Crystal  Symmetry  System  experiment  Theory  Remark  Calculated smallest direct gap [eV]
CaGeSe2  Pm  -  -  GW (G0W0@HSE06)  -  1.159
In4GaAs4Sb  R3m  -  -  HSE06 hybrid DFT  -  0.277
InSc2N3  P-3m1  at p = 4 GPa  -  HSE06 hybrid DFT  -  3.308
Be2FrBO3F2  R32  -2% (0001) biaxial strain  -  DFT (PBEsol)  -  5.439
La4Ge2Br3Cl  Cm  -  -  TM  -  0.359
Ga4PAs2Sb  Pmm2  -  -  HSE06 hybrid DFT  -  1.043
ordered ZrS0.25Te1.75  P3m1  -  -  HISS+SOC  doubtful: the gap is so narrow that the bands may be crossed or inverted  1.034
Ga7P5As2  R3m  cell parameters taken from Al7P5As2  -  DFT-LDA  -  0.913
Zn4HgSTe4  R3m  -  -  r2SCAN meta-GGA  -  0.251
TiSi3C4  P3m1  -  -  r2SCAN meta-GGA  -  1.605
rock-salt KCl  -  -  band gap 8.5 eV (NaCl type)  WC  -  5.194
VLiTe2  P63/mmc  -  -  MS-B86bl  -  0.516
MoLaN3  Pmc21  +1.6% [010] uniaxial strain  -  DD-RSH-CAM+SOC  -  2.245
Ba3SiO  Imma  at p = 3 GPa  -  HSE06 hybrid DFT  -  0.291
ZnGeN2  R-3m  cell parameters taken from ZnSiN2  unstrained ZnGeN2 (beta-NaFeO2-type orthorhombic, Pna21): band gap 3.4 eV (powder, UV-vis diffuse reflectance)  DD-RSH-CAM  -  3.694
InAgCs2Cl6 double perovskite  -  -  -  HSE06 hybrid DFT  -  2.578
SnAl2Se  I-42d  +1% (110) biaxial strain  -  GW (G0W0@HSE06)  -  1.831
Al4GaInP2As4  Cm  cell parameters taken from InGaAl4P2Sb4  -  r2SCAN meta-GGA  -  0.963
Cd2RbCsAs2  P-3m1  -  -  r2SCANh  -  0.610
PbBrI  R-3m  at p = 1 GPa  -  HSE06+D3  -  2.825
TiMgO3  Cmcm  cell parameters taken from MgSiO3  unstrained TiMgO3 (R-3): band gap 3.7 eV (298 K)  DD-r2SCANH  -  4.003
LiRhS2  P-3m1  -  -  TASK  -  1.512
Sn2MgBeP4  I-42m  cell parameters taken from BeMgSn2As4  -  PBE0  -  1.827
Al2CO  I-42d  -  -  B3LYP  -  3.914
Rb2HfF6  Fm-3m  -  -  DFT (PBEsol)  -  7.149
CdZn3S4  R3m  at 6 GPa  Cd0.25Zn0.75S (alloy, P63mc): band gap 3.2 eV (film, optical absorption)  DFT (PBEsol)  -  1.702
ordered AlP0.25As0.75  Pmm2  -  -  r2SCAN0  -  3.003
TiZn2O4  P-3m1  -  TiZn2O4 (cubic inverse spinel, Fd-3m): optical gap 3.56 eV (direct Tauc plot, phase assigned within multiphase powder, diffuse reflectance Tauc plot)  HSE06 hybrid DFT  -  4.735
Rb3AuSeS  R3c  -  -  DFT-LDA  -  1.876
SnGe2SeTe2  P3m1  -  -  r2SCAN+rVV10  -  0.608
LaCsSSe  R3m  -  -  r2SCANh  -  3.442
PbBaC4N4S4  C2  -  -  r2SCAN+SOC  -  2.780